At the HSEsol level, Ti3CoPt2Ge3 [R32] shows a volume of 14.2 Å³ per atom.

At the PET-OMat-S (machine-learned potential) level, cubic ZrRu4Ge3 [#229] shows a volume of 14.8 Å³ per atom.

According to r²SCAN, cubic NbAlBa2O6 [#225] (-1.2% uniaxial strain along [111]) has a volume of 12.6 Å³ per atom.

At the r²SCAN level, trigonal Zn4Hg2S3Se3 [#156] (-1% uniaxial strain along [0001]) shows a volume of 23.1 Å³ per atom.

According to GGA-PBEsol, tetragonal VRb2CsO4 [#121] (at 2.5 GPa) has a volume of 20.0 Å³ per atom.

At the WC level, monoclinic LiNa3Cs2As2 [#6] shows a volume of 31.4 Å³ per atom.

At the rVV10 level, 1T-TaS2 (-1.2% biaxial strain in the (0001) plane) shows a volume of 19.6 Å³ per atom. Experiment gives unstrained TaS2 (Fmm2) a volume of 35.06 Å³/atom (diffraction).

According to SevenNet-0 (machine-learned potential), Ba2SrAu3O6 [C2/m] has a volume of 22.9 Å³ per atom.

According to optB88-vdW, Fr2AgBiCl6 [Fm-3m] has a volume of 31.7 Å³ per atom.

According to HSE, monoclinic ordered PbSi0.5Ge1.5 [#8] (at 6 GPa) has a volume of 25.2 Å³ per atom.

At the PET-OMat-S (machine-learned potential) level, tetragonal Bi2InBaLi [#119] shows a volume of 33.2 Å³ per atom.

According to MS0, rhombohedral KSbSe2 [#166] has a volume of 29.6 Å³ per atom. Experiment gives KSbSe2 (P-1) a volume of 30.48 Å³/atom (diffraction).

At the SevenNet-0 (machine-learned potential) level, W6AlSi [Pm-3] shows a volume of 15.4 Å³ per atom.

According to revTPSS, tetragonal ordered Zr0.5Hf1.5Ta [#123] has a volume of 20.3 Å³ per atom.

According to HSE, monoclinic In6P3SbAs2 [#12] has a volume of 22.6 Å³ per atom.

According to Stillinger-Weber (force field), monoclinic Zn6S3Te2Se [#5] has a volume of 23.3 Å³ per atom.

At the SevenNet-0 (machine-learned potential) level, monoclinic YGdO2F2 [#12] shows a volume of 13.8 Å³ per atom.

According to r2SCAN+rVV10, kesterite SnZnCu2Se4 (-0.5% biaxial strain in the (100) plane) has a volume of 22.7 Å³ per atom. When unstrained SnZnCu2Se4 (I-42m) is measured, the volume is 22.93 Å³/atom (diffraction).

According to SevenNet-0 (machine-learned potential), AgZnVO4 [I-4] (+0.8% biaxial strain in the (100) plane) has a volume of 16.2 Å³ per atom.

According to GAM, tetragonal CuNiAs [#129] has a volume of 13.7 Å³ per atom.

According to r2SCAN+D4, CsO2Cl [Cmcm] has a volume of 22.6 Å³ per atom.

At the CHGNet 0.3.0 (machine-learned potential) level, tetragonal ordered Pd4Te0.5S0.5 [#81] shows a volume of 16.4 Å³ per atom.

According to GGA-PBEsol, tetragonal Cd2RbCsP2 [#99] (-0.8% biaxial strain in the (001) plane) has a volume of 27.6 Å³ per atom.

According to AM05, rhombohedral Nb2LiKO6 [#146] (remark: doubtful) has a volume of 12.7 Å³ per atom.

At the BLYP level, Ga4Sn [C2/m] shows a volume of 25.1 Å³ per atom.

At the MACE-MPA-0 (machine-learned potential) level, LuScB2O6 [R-3] shows a volume of 10.8 Å³ per atom.

According to r²SCAN, GaB4As3PSb [P1] has a volume of 15.6 Å³ per atom.

At the r²SCAN level, tetragonal HfO2 (at 5 GPa) shows a volume of 10.7 Å³ per atom. Measurements on HfO2 (P21/c) at ambient pressure find a volume of 11.53 Å³/atom (diffraction).

At the PBEsol+D3(BJ) level, LiCaTeI [R3m] shows a volume of 36.7 Å³ per atom.

At the GGA-PBEsol level, orthorhombic SnInAg [#46] shows a volume of 22.3 Å³ per atom.

At the GAM level, rhombohedral W2C [#166] shows a volume of 12.1 Å³ per atom.

At the GGA-PBEsol level, hexagonal SnAuLa [#186] (-1% biaxial strain in the (0001) plane) shows a volume of 25.1 Å³ per atom.